Calculated properties

Q: What does HSE06 hybrid DFT give for Ag2UF6 in P-62m?
A: The V/N is 14.3 Å³ per atom.

Task: estimate the r2SCAN meta-GGA result for Mn3Fe2Co2 in R3m (+0.5% biaxial strain in the (0001) plane).
Answer: V/N 10.2 Å³ per atom

Q: What does CHGNet 0.3.0 (machine-learned potential) give for KMn3O6 in C2/m?
A: The V/N is 14.9 Å³ per atom.

Task: estimate the r²SCAN+D3(BJ)-ATM result for ordered Ge6.5Si0.5C in Cm (-3% uniaxial strain along [001]).
Answer: V/N 19.0 Å³ per atom

Task: estimate the r2SCAN meta-GGA result for FeAg3F7 in Cmmm.
Answer: V/N 14.0 Å³ per atom

Q: What does MACE-MPA-0 (machine-learned potential) give for InAsS2 in R-3m?
A: The V/N is 24.1 Å³ per atom.

Q: What does DFT (PBEsol) give for Y3Rh2AuIn3 in P-62m?
A: The V/N is 21.1 Å³ per atom.

Q: What does r²SCAN+D3(BJ) give for Sn4SSe6Te in P3m1 (+4.5% uniaxial strain along [11-20])?
A: The V/N is 27.0 Å³ per atom.

Q: What does DFT (PBEsol) give for HfTi2Ni4Sb4 in Ama2?
A: The V/N is 18.4 Å³ per atom.

Task: estimate the DFT (PBEsol) result for CrPt9Ag2 in P4/mmm (spins ferromagnetic).
Answer: V/N 15.0 Å³ per atom

Q: What does SevenNet-l3i5+D3(BJ) (machine-learned potential) give for C16H15 in P-1 (at 1 GPa)?
A: The V/N is 8.0 Å³ per atom.

As measured, ZrRuSi (P-62m) has a volume of 15.78 Å³/atom (diffraction).
Q: What does HSE06 hybrid DFT give for ZrRuSi in P21/m?
A: The V/N is 15.9 Å³ per atom.

Task: estimate the HISS+SOC result for ScAg5 in C2/m.
Answer: V/N 18.3 Å³ per atom

Q: What does DFT (PBEsol) give for MnAg3 in Pm-3m (remark: not the ground state)?
A: The V/N is 16.3 Å³ per atom.

Task: estimate the SevenNet-0 (machine-learned potential) result for Y2FeAu in P4/mmm (-1.5% biaxial strain in the (001) plane).
Answer: V/N 21.6 Å³ per atom

Q: What does DFT-LDA give for CdGeBr4 in C2/m?
A: The V/N is 27.2 Å³ per atom.

Q: What does HSE06 hybrid DFT give for NbCr3C2N2 in C2/m?
A: The V/N is 8.7 Å³ per atom.

Task: estimate the HSE06 hybrid DFT result for Sr2Cu3O5 in Cmmm (-2% biaxial strain in the (010) plane).
Answer: V/N 13.3 Å³ per atom

Task: estimate the r2SCAN meta-GGA result for Ru6CoAl in Pm-3.
Answer: V/N 13.7 Å³ per atom

Q: What does r2SCAN meta-GGA give for TlMnBr3 in Pm-3m?
A: The V/N is 29.6 Å³ per atom.

Task: estimate the r2SCAN meta-GGA result for Sc4BiS3 in I4/mmm.
Answer: V/N 20.4 Å³ per atom

Q: What does DFT (PBEsol) give for VB3 in R-3m?
A: The V/N is 7.7 Å³ per atom.

Task: estimate the DFT (PBEsol) result for BaAu4Sb2 in R-3m.
Answer: V/N 23.6 Å³ per atom

Q: What does PET-OMat-S (machine-learned potential) give for Ni5PdAl2 in I4/mmm?
A: The V/N is 11.9 Å³ per atom.